Computed values

| Formula | Symmetry | System | Method | Remark | Calculated energy gap [eV] | measured |
|---|---|---|---|---|---|---|
| NbMoRu6 | P-6m2 | - | DFT-LDA | - | 0.00 | - |
| Ta4Ru2C3N3 | P-62m | biaxial ε_∥ = -3%, (10-10) plane | GGA-PBE | - | 0.00 | - |
| B2NAs | Cmm2 | - | optB88-vdW | - | 0.69 | - |
| wurtzite BP | P63mc | - | WC | - | 0.95 | BP (adamantine, F-43m): band gap 2.0 eV (300 K) |
| cubic LaAlO3 | Pm-3m | +3% uniaxial strain along [110], other dimensions held | WC | - | 3.13 | unstrained LaAlO3 (amorphous): band gap 5.6 eV |
| Hf4ZrS2Se8 | P-3m1 | - | GGA-PBEsol | doubtful: the gap is so narrow that the bands may be crossed or inverted | 0.11 | - |
| TiO2 | P42/nmc | - | vdW-DF-cx | - | 2.48 | TiO2 (phase not stated): band gap 3.05 eV (above 800 K) |
| Cs2SnBrI5 | I4mm | -1.2% biaxial strain in the (001) plane | GGA-PBEsol | - | 0.00 | Cs2SnBrI5 (alloy, Fm-3m): band gap 1.38 eV (film, optical absorption edge) |
| Hg3SeTe2 | C2221 | - | GGA-PBEsol | - | 0.00 | - |
| SrGa2ZrO6 | R32 | - | PBE0@PBE | - | 5.85 | - |
| ordered Sc0.8In0.2N | R-3m | - | SCAN | - | 0.85 | - |
| Cd8Se2Te3S3 | Pm | - | HSE06@PBE | - | 1.09 | - |
| Cs2PdI6 | I4/mmm | - | HSE03 | - | 1.11 | - |
| A15 V3Ga | Pm-3n | +2.25% shear strain between [110] and [001] | r2SCAN meta-GGA | - | 0.00 | unstrained V3Ga (Pm-3n): band gap 0 eV (a metal, no gap) |
| SnPbSTe | R3m | at 1.5 GPa | SCAN | - | 0.20 | - |
| Zn2GaAl3O8 | R-3m | - | HSEsol | - | 5.38 | - |
| MgZnS2 | P-4m2 | - | GW (G0W0 from PBE) | - | 3.84 | - |
| Cs2KAlI6 | Fm-3m | - | optB86b-vdW | - | 1.79 | - |
| WMoSeTe3 | P3m1 | biaxial ε_∥ = +2.4%, (0001) plane | PBE0@PBE | - | 1.39 | - |
| SnGeTi2O8 | P3 | at 6 GPa | HSEsol | - | 5.37 | - |
| HfZrSnSe6 | - | atomically thin sheet, isotropic in-plane strain of +3% | DFT-LDA | - | 0.51 | - |
| C11b NbSi2 | I4/mmm | biaxial ε_∥ = +0.5%, (001) plane | DFT-LDA | - | 0.00 | unstrained NbSi2 (P6222): band gap 0 eV (a metal, no gap) |
| TaO2Br | P42/mmc | under an applied pressure of 4.5 GPa | WC | - | 0.00 | - |
| SnSe2 | - | atomically thin sheet | HSE03 | - | 1.26 | - |